Compound  Symmetry  Case  Functional  Remark  Result  experiment
monoclinic ordered CoNiSi₀.₅Ge₁.₅  Pm, No. 6  +1.6% biaxial strain parallel to (001), zero out-of-plane strain  DFT-PBEsol  -  average nearest-neighbour interatomic distance 2.318 Å; d_min(Co–first shell) 2.346 Å; maximum distance from Co to its first-shell neighbors 2.861 Å  -
IrMoS₄ (iridium molybdenum sulfide)  -  freestanding sheet  DFT (LDA)  doubtful  work function Φ 4.87 eV  -
orthorhombic ordered In₀.₂Ga₀.₄Al₀.₄Sb  Imm2, No. 44  +2% (100) biaxial strain  DFT-PBEsol  -  ΔE vs. the undeformed cell 7.479 meV/atom; average in-plane stress (σ_xx + σ_yy)/2 (tensile > 0) 1.977 GPa  -
WSeS  P-6m2  +2.4% biaxial strain in the (0001) plane  CHGNet 0.3.0+D3(BJ) (machine-learned potential)  -  volume 19.3 Å3/atom  -
In2GaAlO6  Cm  +3% biaxial strain in the (001) plane, other dimensions held  DFT-PBE  -  average nearest-neighbour interatomic distance 1.951 Å; d_min(Ga–first shell) 1.957 Å; maximum distance from Ga to its first-shell neighbors 2.273 Å  -
monoclinic ZnSn₂GeO₄  Cm, No. 8  +2.4% (100) biaxial strain  HSE06@PBE  -  calculated lowest direct bandgap 2.517 eV  -
orthorhombic Ca₂ScNbO₆ (calcium scandium niobium oxide)  Pmm2, No. 25  -  rSCAN  -  volume 13.2 Å3/atom  -
rhombohedral InCu₃O₂ (indium copper oxide)  R3̄m, No. 166  external pressure of 7.5 GPa  DFT-PBEsol  -  frequency of the lowest Γ-point optical mode (negative values denote imaginary frequencies) 65.67 cm^-1  -
MoSSe  -  freestanding sheet, -0.8% in-plane uniaxial strain perpendicular to the shortest lattice vector  GFN1-xTB (tight binding)  -  electron effective mass m* 0.57 m_e  -
Sn  P6/mmm  -  DFT (LDA)  -  density of states within about 0.4 eV of the Fermi energy 0.490 states/eV per atom  -
SiS2-type BeBr₂  -  uniaxially strained by -2.4% along [001]  PBE+D3(BJ)  -  a-axis length 5.512 Å; unit-cell edge length b 10.53 Å; c lattice constant 5.367 Å; D_calc 3.601 g/cm3; average nearest-neighbour interatomic distance 2.183 Å; d_min(Be–first shell) 2.183 Å  BeBr2 (Ibam): a = 5.569, b = 10.405, c = 5.543 Å (diffraction, on the paper's own axes); unstrained BeBr2 (orthorhombic, Ibam): density = 3.465 g/cm³ (298 K)
trigonal Zn₆SSe₂Te₃  P3m1, No. 156  -  DFT (r2SCAN)  -  hole conductivity effective mass (directional harmonic mean) 0.301 m_e  -
cubic intermetallic MoRu₃  Pm3̄m, No. 221  -  DFT-PBE  -  second-order elastic constant C44 219.6 GPa; ν_H 0.273; polycrystalline longitudinal elastic wave velocity v_l 6.669 km/s; polycrystalline transverse sound velocity 3.728 km/s; θ_D from the mean sound velocity 508.6 K  -
tetragonal Ba₃Si₄ (barium silicide)  P4₂/mnm, No. 136  -  PET-MAD-S 1.6+D3(BJ) (machine-learned potential)  -  volume 30.2 Å3/atom  -
Sr2Pd5Cd5  P-6m2  -  SCAN  -  density of states within about 0.4 eV of the Fermi energy 0.389 states/eV per atom  -
cubic Gd₃CSb  Pm3̄m, No. 221  -  DFT-PBE  -  a-axis length 4.930 Å; D_calc 8.391 g/cm3; average nearest-neighbour interatomic distance 2.669 Å; d_min(Sb–first shell) 3.486 Å; maximum distance from Sb to its first-shell neighbors 3.486 Å  -
Sn2SSe3  C2/m  +1% biaxial strain in the (100) plane  PBE+D3(BJ)  -  volume 25.1 Å3/atom  -
pyrite-type SnO2  Pa-3  -  rigid-ion Morse (force field)  -  polycrystalline longitudinal elastic wave velocity v_l 7.320 km/s; polycrystalline transverse sound velocity 4.148 km/s; θ_D from the mean sound velocity 615.4 K  SnO2 (P42/mnm): longitudinal speed of sound = 6.91 km/s (polycrystal, ultrasonic), Debye temperature = 555 K (single crystal, from elastic constants, from ultrasonic elastic constants); SnO2 (rutile, P42/mnm): transverse speed of sound = 3.818 km/s (298 K, Hill average from single-crystal constants, ultrasonic pulse)
trigonal ordered GeS₁.₅Se₀.₅  P3m1, No. 156  -  r2SCAN+D3(BJ)  doubtful: the cell is unstable against strain in DFT  compression modulus 42 GPa  -
CdZn3S4  P3m1  -  DFT-PBE  -  a-axis length 3.927 Å; c lattice constant 12.95 Å; D_calc 4.193 g/cm3; average nearest-neighbour interatomic distance 2.379 Å  -
rhombohedral ordered ScIn₀.₅Al₀.₅O₃  R3, No. 146  +2% biaxial strain parallel to (0001), zero out-of-plane strain  DFT-PBE  -  average in-plane stress (σ_xx + σ_yy)/2 (tensile > 0) 8.395 GPa  -
trigonal ordered TaW₀.₅Mo₀.₅P₂  P3m1, No. 156  -  PET-OMat-S (machine-learned potential)  without LO-TO splitting  top zone-centre optical mode 437 cm^-1  -
2H-WTe₂  P6₃/mmc, No. 194  -  r2SCAN+rVV10  -  electron effective mass m* 0.44 m_e  -
β-Si₃N₄  -  -  HSE06@PBE  -  calculated energy band gap 5.80 eV  Si3N4 (amorphous): band gap = 5.0 eV (approximate value)
monoclinic intermetallic Pd₂Ni₃  C2/m, No. 12  treated as non-magnetic  PW91  doubtful  density of states within about 0.4 eV of the Fermi energy 2.016 states/eV per atom  -
trigonal Rb₄SnPtBr₁₂ (rubidium tin platinum bromide)  P3̄m1, No. 164  -  DFT-PBEsol  -  volume 34.4 Å3/atom  -
triclinic ordered Sn₀.₇₅Ge₀.₇₅Si₁.₅N₄  P1, No. 1  -0.75% (010) biaxial strain  DFT-PBEsol  -  calculated energy band gap 2.59 eV  -
Sc2AlGa3N6  P2/m  -  rSCAN  doubtful: it includes the strain energy of another functional's geometry  ΔE_f -1.00 eV atom⁻¹  -
tetragonal BaPdNiAs₂ (barium palladium nickel arsenide)  I4̄m2, No. 119  +1% biaxial strain parallel to (110), zero out-of-plane strain  vdW-DF  -  calculated energy band gap 0.00 eV  -
orthorhombic BaSnHf₂O₆ (barium tin hafnium oxide)  Pmm2, No. 25  -0.8% (001) biaxial strain  DFT (r2SCAN)  doubtful  hole conductivity effective mass (directional harmonic mean) 2.198 m_e  -
cubic perovskite BaZrO₃  -  -  DFT-PBEsol  -  ΔE_f -3.38 eV atom⁻¹  formation enthalpy = -1780 kJ/mol (298 K, Barin's thermochemical tables)
4H-C  -  uniaxially strained by -0.8% along [0001]  DFT-PBEsol  -  frequency of the lowest Γ-point optical mode (negative values denote imaginary frequencies) 388.6 cm^-1; orientationally averaged electronic relative permittivity ε_r,∞ 5.842; long-wavelength index of refraction (isotropic average) 2.417; birefringence Δn (n_e − n_o) 0.027  unstrained C (diamond, Fd-3m): electronic permittivity = 5.7 (square of refractive index), refractive index = 2.417 (visible light); unstrained C (graphite, P63/mmc): size of the birefringence = 0.5 (single crystal)